Calculations on silicon carbide (SiC) [Cmmm] (at a pressure of 4 GPa) with HSE06+D3(BJ) yield an atomic volume of 13.7 Å^3/atom. As measured, SiC (27-layer polytype, R3m) at ambient pressure has a volume of 10.34 Å³/atom (diffraction).
With PBEsol, we obtain for Cs2Na2TiTe4 [C222] (remark: doubtful) an electron band mass of 1.80 m_e.